hexagonal close-packed titanium / EAM (force field) / volume: 17.9 Å³ per atom; vs measured: volume = 17.66 Å³/atom (diffraction)
Ga2GeTe (I-42d, #122), +1% isotropic strain within the (001) plane / HSE06 / volume: 27.1 Å³ per atom
Mn2LuSi2 (I4/mmm, #139) / PBEsol / volume: 14.6 Å³ per atom
Cs2KRbAu4Se4 (Imm2) / r2SCAN / volume: 34.5 Å³ per atom